Formula, Symmetry, System, Method, Remark, Result, observed
wulfenite (PbMoO4), I41/a, -, PET-OMAD-S (machine-learned potential), -, volume 14.7 Å3/atom, volume 14.88 Å³/atom (diffraction)
ordered Ge0.125Si0.875, P3m1, -, DFT-PBEsol, -, elastic-constant Debye temperature TD 562.0 K, -
AlBN2, P-4m2, -1% biaxial strain in the (110) plane, DFT-r2SCAN, -, electron effective mass m* 0.40 m_e, -
Mo3Al, Pm-3m, -, DFT-PBEsol, -, electronic density of states near the Fermi level (within about 0.2 eV) 0.789 states/eV per atom; mean Fermi velocity ⟨vF⟩ 4.462 10⁵ m/s; elastic stiffness constant C11 206.2 GPa; elastic stiffness constant C12 237.5 GPa; elastic stiffness constant C44 79.84 GPa; direction-averaged Drude plasma frequency 5.844 eV, -
AlInSe2, I4/mcm, -, PET-OMAD-S (machine-learned potential), -, volume 23.9 Å3/atom, -
CuAl2, Cmcm, on the lattice of TiAl2, DFT-PBE, -, electronic density of states near the Fermi level (within about 0.2 eV) 0.414 states/eV per atom, -
cubic BAs, F-43m, +0.8% biaxial strain in the (111) plane, GFN1-xTB (tight binding), -, electron effective mass m* 0.36 m_e, -
C2HfNb, P-6m2, -, DFT-PBE, -, electronic density of states near the Fermi level (within about 0.2 eV) 0.677 states/eV per atom; mean Fermi velocity ⟨vF⟩ 3.074 10⁵ m/s, -
BGaP2, P3m1, -, PET-OMat-S (machine-learned potential), -, volume 16.0 Å3/atom, -
B1 barium selenide, -, -1.5% biaxial strain in the (001) plane, DFT-PBE, -, volume 36.2 Å3/atom, unstrained BaSe (Fm-3m): volume 35.94 Å³/atom (diffraction)
B2 RhAl, Pm-3m, -, LAK, -, electronic density of states near the Fermi level (within about 0.4 eV) 0.264 states/eV per atom, -
Ti2InN, P63/mmc, -, DFT-PBEsol, -, formation energy -1.22 eV per atom, -
AlN3ScY, P3m1, -, DFT-PBEsol, -, volume 11.2 Å3/atom, -
C2CaCdO6, R-3, -, PET-OMAD-S (machine-learned potential), -, volume 11.8 Å3/atom, -
gamma titanium aluminide, -, +1% uniaxial strain along [110], MEAM (force field), -, volume 16.6 Å3/atom, -
zinc blende boron phosphide, -, -, DFT-PBEsol, -, volume 11.5 Å3/atom, volume 11.68 Å³/atom (diffraction)
body-centered cubic niobium, -, at 8 GPa, EAM (force field), -, volume 17.3 Å3/atom, Nb (Im-3m) at ambient pressure: volume 18.56 Å³/atom (diffraction)
ScAuGe, P63mc, -, DFT-PBEsol, -, formation energy -0.80 eV per atom, -
palladium(II) selenide, P4_2/mmc, -, DFT-PBEsol, -, elastic-constant Debye temperature TD 150.0 K, -
SrGaSiH, P3m1, -1% biaxial strain in the (0001) plane, DFT-PBE, -, theoretical minimum vertical band gap 1.306 eV, -
MoNTa, P3m1, on the lattice of HfMoN, WC, -, electronic density of states near the Fermi level (within about 0.2 eV) 0.668 states/eV per atom; mean Fermi velocity ⟨vF⟩ 5.105 10⁵ m/s, -
N2NbRu, P-3m1, -, DFT-PBEsol, without LO-TO splitting, highest-frequency Γ mode without LO–TO splitting 658 1/cm, -
Hf2Pd, I4/mmm, +1% biaxial strain in the (001) plane, DFT-PBE, -, "electronic density of states near the Fermi level (within about 0.2 eV) 0.603 states/eV per atom; mean Fermi velocity ⟨vF⟩ 4.813 10⁵ m/s; strain energy 2.058 meV per atom; average in-plane normal stress (+ tensile, − compressive) 1.724 GPa", -
nickeline (NiAs), P63/mmc, "+1.5% uniaxial strain along [0001], other dimensions held", DFT-PBEsol, -, "ab-plane ρ × λ 8.412 10⁻¹⁶ Ω m²; c-axis resistivity scaling figure of merit (ρ0λ) 7.904 10⁻¹⁶ Ω m²; strain energy 2.352 meV per atom; σ (uniaxial, tension positive) 3.481 GPa", -